S3 Sb4 Se3 (Pm) ([010] axis strained uniaxially by +0.5%) was studied in PBE+D3(BJ), where its hole mass (harmonic mean over directions) equals 0.506 m_e, its energy relative to the unstrained cell equals 0.126 meV/atom and its uniaxial stress, positive in tension equals 0.348 GPa. Within DFT (PBE), LiGdOS (P4/nmm) (-0.5% biaxial strain in the (001) plane) is found to have a largest spin moment on one atom of 6.770 μB, an energy relative to the unstrained cell of 0.532 meV/atom and a mean in-plane stress, positive in tension of -0.858 GPa. Within PET-OMat-S (machine-learned potential), Al1 Cu4 In3 O8 (P2/m) (pressure: 6 GPa) is found to have a volume of 13 Å³/atom. A free-standing 2D crystal of Ge1 O3 Ti1 was studied in PET-OMAD-S (machine-learned potential), where its mean in-plane Young's modulus of the sheet equals 115.6 N/m. Within vdW-DF2, cubic BaSnO₃ (Pm3̄m) is found to have a lowest optical phonon at the zone centre (negative if imaginary) of 104.6 cm⁻¹. Hf1 N4 Ti3 (R3̄m) ([0001] axis strained uniaxially by -1%) was studied in r2SCAN meta-GGA, where its lattice constant a equals 3.066 Å, its lattice constant c equals 29.52 Å, its density equals 7.839 g/cm³, its mean distance to the nearest neighbour equals 2.147 Å, its shortest distance from Ti to its first shell of neighbours equals 2.130 Å and its longest distance from Ti to its first shell of neighbours equals 2.158 Å. Bi1 Ca2 O6 Ta1 (P4/mmm) was studied in BLYP (remark: without LO-TO splitting), where its highest zone-center phonon frequency equals 765 cm-1. Within SevenNet-l3i5 (machine-learned potential), Ge1 O6 Sb2 (R3) is found to have a volume of 14 Å³/atom. Within DFT (PBE), K1 O4 Tc1 (I4₁/a) (pressure: 3 GPa) is found to have a volume of 16 Å³/atom. Experimentally, K1 O4 Tc1 (I41/a) at ambient pressure has a volume of 16.99 Å³/atom (diffraction). SnSb2Se2Te2 (R-3m) (-0.8% biaxial strain in the (0001) plane) was studied in DFT (PBEsol), where its volume equals 28 Å³/atom. Within DFT (PBE), Cd3B2Sn3C2 (P-6m2) (+1.6% biaxial strain in the (0001) plane, other dimensions held) is found to have a mean in-plane stress, positive in tension of 3.066 GPa. Within rev-vdW-DF2, Hf1 S2 Se2 Sn1 (P2/m) is found to have a volume of 25 Å³/atom.